1. Pd3Nb2S8 (P-3m1): HSE06+D3(BJ) volume per atom 23 Å³/atom
2. orthorhombic TaW2MoSe8 (Imm2): r2SCAN+D3(BJ) volume per atom 21 Å³/atom
3. monoclinic Rb2K2AgAuP2 (Pm): MACE-MPA-0 (machine-learned potential) volume per atom 30 Å³/atom
4. orthorhombic WAs (Pnma): TPSS volume per atom 16 Å³/atom
5. monoclinic Nb2WSiGe5 (C2): DFT (r2SCAN) volume per atom 16 Å³/atom
6. monoclinic TaMo2S3Se3 (Cm), (001) plane strained biaxially by +1.5%: rev-vdW-DF2 volume per atom 20 Å³/atom
7. triclinic C10H14O4Pt (P-1), (001) plane strained biaxially by -0.8%: HSE06+D3 volume per atom 9 Å³/atom; vs measured: unstrained C10H14O4Pt (P-1): volume = 9.54 Å³/atom (200 K, diffraction)
8. orthorhombic WNbRu4Co2 (Pmm2): DFT (PBEsol) volume per atom 13 Å³/atom
9. monoclinic In3GaTeSe2S (Cm), Cm configuration, 50% heteroatomic pairs: HSE06+D3 volume per atom 30 Å³/atom
10. orthorhombic Ag2PdO2 (Immm): BEEF-vdW volume per atom 14 Å³/atom; vs measured: volume = 13.56 Å³/atom (diffraction)
11. monoclinic La2Ir5PtCd (Cm), under 10 GPa pressure: PET-OMAD-S (machine-learned potential) volume per atom 18 Å³/atom
12. monoclinic Cd3Hg2ZnTe6 (Cm): DFT (PBEsol) volume per atom 33 Å³/atom
13. hexagonal arsenic(III) fluoride (P63/mmc): DFT (LDA) volume per atom 10 Å³/atom
14. cubic Nb6GaSn (Pm-3): DFT (r2SCAN) volume per atom 18 Å³/atom
15. tetragonal Ta4Ni (I4/m): DFT (PBEsol) volume per atom 16 Å³/atom
16. orthorhombic Ta4TiPt3 (Cmmm): PET-MAD-S 1.6 (machine-learned potential) (remark: doubtful: it relaxed to a cell whose proportions differ from the given one's by over 8%) volume per atom 16 Å³/atom
17. trigonal NbPt3S3Se5 (P3m1): rVV10 volume per atom 21 Å³/atom
18. rhombohedral PbPtF6 (R-3m): SevenNet-0 (machine-learned potential) volume per atom 14 Å³/atom
19. orthorhombic Mg2CuScS4 (Pmm2): PET-OMAD-S (machine-learned potential) volume per atom 21 Å³/atom
20. rhombohedral calcium dibromide (R-3m): rev-vdW-DF2 volume per atom 32 Å³/atom; vs measured: CaBr2 (Pnnm): volume = 32.74 Å³/atom (diffraction)
21. cubic TaPt (Pm-3m): hybrid DFT (HSE06) volume per atom 17 Å³/atom
22. orthorhombic CsLaCdTe3 (Cmcm): DFT (r2SCAN) volume per atom 41 Å³/atom; vs measured: volume = 39.28 Å³/atom (293 K, diffraction)
23. trigonal Fe2Mn (P-3m1): DFT (PBEsol) volume per atom 11 Å³/atom
24. rock salt tantalum monocarbide (Fm-3m), (001) plane strained biaxially by +1.6%: DFT (r2SCAN) volume per atom 11 Å³/atom; vs measured: unstrained TaC (Fm-3m): volume = 11.04 Å³/atom (diffraction)